DFT results

Sr2PbSnO6 (P2_1/c), at a pressure of 12 GPa by HSE (remark: without LO-TO splitting) -> highest Γ-point phonon frequency 776 cm^-1
Sr2Pb4Te5S (C2/m) by HSE -> wavenumber of the lowest-lying optical phonon at the Brillouin zone centre (negative if imaginary) -27.26 cm^-1
NbZr2TiN2 (Amm2) by r²SCAN -> formation energy per atom -1.30 eV per atom
SrMgO4 (C2) by GGA-PBEsol (remark: without LO-TO splitting) -> highest Γ-point phonon frequency 866 cm^-1
NbZn2 (P6/mmm) by MACE-MPA-0 (machine-learned potential) -> bulk modulus B 135 GPa
Na2Li2SrP2 (R-3m) by WC -> atomic volume 20.8 Å³ per atom
BaAg2SiSe4 (I222) by HSE -> reciprocal of the direction-averaged inverse hole effective mass 0.377 mₑ
Cu2CdGeTe4 (I-42m) by MN15 -> calculated E_g 2.01 eV
Cu2Co2PtNi (P4/mmm), (001) biaxial strain, ε = -0.5% by EAM (force field) -> atomic volume 11.8 Å³ per atom
CdAu5Al (P4/mmm) by r²SCAN -> intrinsic resistivity at 300 K 9.1 μΩ-cm
MgBaSi (P4/nmm) by GGA-PBEsol (remark: doubtful) -> atomic volume 27.7 Å³ per atom; vs measured: volume 27.88 Å³/atom (diffraction)
CuGaSe2 (P3m1) by HSE -> N(E) within ~0.2 eV of E_F 0.057 states/eV per atom